Experimentally, H2MnO2 (trigonal, P-3m1) has an ordered moment of 4.9 μB (for Mn, 4.2 K). H2MnO2 (space group C2/m) was studied in r2SCAN+rVV10, where its maximum site-projected spin moment equals 4.247 μB. When MnTiO3 (R-3) is measured, the ordered moment is 4.55 μB (trigonal, for Mn, 4.2 K). pyrophanite (MnTiO3) (space group R-3) was studied in DFT-r2SCAN, where its maximum site-projected spin moment equals 4.480 μB. Within DFT-r2SCAN, CrCuGeO4 (space group P6222) is found to have a maximum site-projected spin moment of 3.200 μB. Within DFT-r2SCAN, the silver manganese oxide Ag6MnO4 (space group P42/nmc) is found to have a maximum site-projected spin moment of 4.320 μB. BaSrNiO3 (space group C2/c) was studied in DFT-r2SCAN, where its maximum site-projected spin moment equals 1.520 μB. the potassium chromium fluoride K3CrF7 (space group P4/mbm) (ε_[100] = +3%, uniaxial) was studied in DFT-PBE, where its maximum site-projected spin moment equals 1.844 μB, its E_strained − E_unstrained equals -0.963 meV per atom and its uniaxial normal stress (compression negative) equals 0.212 GPa. In experiments on unstrained CuWO4 (P-1), the ordered moment is 0.67 μB (for Cu). Within MS2, CuWO4 (space group P-1) (+3% biaxial strain in the (010) plane) is found to have a maximum site-projected spin moment of 0.705 μB. Within PBE+U, the lithium chromium aluminum oxide Li2Cr2Al2O7 (space group P-31c) is found to have a maximum site-projected spin moment of 2.810 μB.